First-principles data

Q: What does GGA-PBEsol give for orthorhombic CsMgAgO₂ [Cmme, orthorhombic]?
A: The cell volume per atom is 18.8 Å³/atom.

Task: estimate the vdW-DF-cx result for tetragonal Sc₂HfAu [P4/mmm, tetragonal].
Answer: cell volume per atom 20.6 Å³/atom

Task: estimate the GGA-PBEsol result for Zn2SnSiN4 [I-4] (+1% biaxial strain in the (001) plane).
Answer: cell volume per atom 11.8 Å³/atom

Task: estimate the r2SCAN+SOC result for W6AlSi [Pm-3].
Answer: cell volume per atom 15.1 Å³/atom

Q: What does r2SCAN+D4 give for orthorhombic SiTeS [Ima2, orthorhombic]?
A: The cell volume per atom is 30.8 Å³/atom.

Q: What does HSE give for monoclinic AuBiO₂ [P2₁/m, monoclinic]?
A: The cell volume per atom is 17.8 Å³/atom.

Q: What does r²SCAN give for orthorhombic HfZrPd₃Ag [Imm2, orthorhombic]?
A: The cell volume per atom is 17.4 Å³/atom.

Q: What does r²SCAN give for Si2N2O [Cmc21]?
A: The cell volume per atom is 11.9 Å³/atom.
Measurements on it find a volume of 11.70 Å³/atom (diffraction).

Task: estimate the r²SCAN result for monoclinic Ag₂In₂SeS₃ [C2, monoclinic] (under biaxial strain of +0.5% in the (001) plane).
Answer: cell volume per atom 25.5 Å³/atom

Q: What does HSE give for MgB2C2 [Pnnm]?
A: The cell volume per atom is 9.2 Å³/atom.

Task: estimate the GGA-PBEsol result for tetragonal Sr₄Sc₄In₃Ga [I4mm, tetragonal] (uniaxially strained by +1% along [110]).
Answer: cell volume per atom 30.4 Å³/atom

Task: estimate the Stillinger-Weber (force field) result for orthorhombic CdZn₄Se₄Te [Imm2, orthorhombic] (pressure: 2 GPa).
Answer: cell volume per atom 24.1 Å³/atom